Computed values

| compound | symmetry | system | theory | remark | result | measured |
|---|---|---|---|---|---|---|
| Dion–Jacobson layered perovskite rubidium calcium niobate | - | - | GGA-PBEsol | doubtful: it includes the strain energy of another functional's geometry | E_form -2.9 eV per atom | - |
| Cd₃B₂Pb₃C₂ | P6̄m2 | P = 8 GPa | GGA-PBE | - | dilatation ΔV/V -9.318 % | - |
| GeTi₃O₈ | R3m | - | GGA-PBEsol | - | lattice parameter along the a axis 5.828 Å; length of lattice vector c 28.65 Å; volumetric mass density 2.035 g/cm3; average nearest-neighbor distance 1.776 Å; minimum first-shell coordination distance d_min of Ti 1.799 Å; maximum first-shell Ti–neighbour separation r_max 1.811 Å | - |
| Sn₂ZnCdO₆ | R3 | (101̄0) biaxial strain, ε = -2.25% | GGA-PBEsol | - | average volume per atom 12 Å^3/atom | - |
| ordered AlAs₀.₅Sb₀.₅ | P4̄m2 | - | GW (G0W0@LDA) | - | theoretical E_g^dir 1.124 eV | - |
| α-gallium sesquioxide | - | P = 3 GPa | GFN1-xTB (tight binding) | - | average volume per atom 10 Å^3/atom | Ga2O3 (C2/m) at ambient pressure: volume 10.44 Å³/atom (273 K, diffraction) |
| CoTi | Pm3̄m | P = 4 GPa | RPBE | doubtful | DOS near E_F (about ±0.2 eV) 0.843 states/eV per atom; spin polarisation near the Fermi level 50.60 %; maximum site-projected spin moment 0.977 μB | - |
| PbSi5N8 | Pm | on the lattice of GeSi5N8 | DFT-LDA | - | average nearest-neighbor distance 1.738 Å; average Pb-site bond length (4 nearest neighbors) 2.055 Å | - |